Computed values

When ZrTa₂Sr₃O₉ [No. 164] is calculated with DFT-HSE06, the calculated band gap is 0.00 eV.
We ran DFT-HSE06 on Al₂Au₆Ni₃Ir [No. 156] and found that its calculated band gap is 0.00 eV.
We ran DFT-PBEsol on gamma-Ge₃N₄ [No. 227] and found that its calculated band gap is 2.12 eV.
When AuGeSb [P213] is calculated with BEEF-vdW, the calculated band gap is 0.00 eV.
When C₄H₁₀Te [No. 1] is calculated with HSE06+D3(BJ), the calculated band gap is 3.55 eV.
We ran DFT-HSE06 on ordered Zn₀.₇₅Cd₀.₂₅SnAs₁.₅Sb₀.₅ [No. 1] and found that its calculated band gap is 0.39 eV.
When ordered IrGa₀.₂Al₀.₈ [No. 123] (shear strain of +4.5% between the [110] and [001] directions) is calculated with DFT-PBEsol, the calculated band gap is 0.00 eV.
We ran optB88-vdW on VZr₃Si₄C₈ [No. 1] and found that its calculated band gap is 0.00 eV.
When SiSe [No. 186] is calculated with r²SCAN+rVV10 (remark: doubtful: the gap is so narrow that the bands may be crossed or inverted), the calculated band gap is 0.08 eV.
We ran rev-vdW-DF2 on InS [No. 194] (at 2 gigapascals) and found that its calculated band gap is 0.73 eV. Experiment gives InS (β, orthorhombic, Pnnm) at ambient pressure a band gap of 2.07 eV (indirect).
When V₃MgO₈ [No. 12] is calculated with DFT-HSE06, the calculated band gap is 2.37 eV.
When IrZrSb [No. 189] is calculated with DFT-HSE06, the calculated band gap is 0.00 eV. Experiment gives IrZrSb (F-43m) an optical gap of 1.9 eV (diffuse reflectance).
When C₂H₄N₂O₂ [No. 14] is calculated with HSE06+D3, the calculated band gap is 4.95 eV.
When InBNSb [No. 156] is calculated with vdW-DF3-opt1, the calculated band gap is 0.00 eV.
We ran HSE06+D3(BJ) on ZrNb₂Se₄Te₂ [No. 164] and found that its calculated band gap is 0.00 eV.
We ran DFT-HSE06 on Bi₂Pb₅OSe [No. 123] and found that its calculated band gap is 0.00 eV.
We ran DD-PBE0 on KCN [Cc] (at 0.5 GPa) and found that its calculated band gap is 10.04 eV.
We ran DFT-HSE06 on In5N2P2Sb [I-4m2] and found that its calculated band gap is 0.00 eV.
We ran r²SCAN-L on HfCoNiSi3 [R3m] (+0.5% biaxial strain in the (0001) plane) and found that its calculated band gap is 0.00 eV.
When ordered Ga₀.₅Al₀.₅P₀.₅As₀.₅ [No. 25] (+2.25% (100) biaxial strain, out-of-plane dimension fixed) is calculated with DD-RSH-CAM, the calculated band gap is 1.81 eV.
We ran DFT-PBEsol on ordered CaAl₁.₅Ga₂.₅ [No. 38] (+1% isotropic strain within the (010) plane) and found that its calculated band gap is 0.00 eV.
When VUC₂ [No. 62] (+0.75% uniaxial strain parallel to [001]) is calculated with DFT-r2SCAN, the calculated band gap is 0.00 eV.
We ran HSE12 on PdSe₂ [No. 15] and found that its calculated band gap is 0.70 eV. When PdSe2 (layered pentagonal, Pbca) is measured, the band gap is 0.5 eV (optical transmission and reflection).
We ran DFT-HSE06 on Ni₂Mo₃Nb₄ [No. 164] and found that its calculated band gap is 0.00 eV.
When Al₂GaP₃ [No. 156] (+1.6% uniaxial strain parallel to [0001]) is calculated with GLLB-SC, the calculated band gap is 2.60 eV.
We ran DFT-HSE06 on CaPdAu [Imma] (on the lattice of CaPdCu) and found that its calculated band gap is 0.00 eV.
When ordered InAs₀.₂Sb₀.₈ [No. 82] is calculated with DFT-HSE06, the calculated band gap is 0.26 eV.
We ran r²SCAN+rVV10 on WTa₃S₆ [No. 146] and found that its calculated band gap is 0.00 eV.
When MnCa₂SbO₆ [No. 12] (shear strain of +1.2% between the [001] and [010] directions) is calculated with PBEsol+DMFT (remark: not the ground state), the calculated band gap is 1.84 eV.
When SnCs₂ClBr₅ [No. 107] is calculated with DFT-HSE06, the calculated band gap is 2.61 eV.
We ran DFT-r2SCAN on Ca2LaAgSe4 [Cmmm] and found that its calculated band gap is 2.04 eV.
We ran DFT-r2SCAN on Cu₂Ag₂Co₃ [No. 8] (at 10 gigapascals) and found that its calculated band gap is 0.00 eV.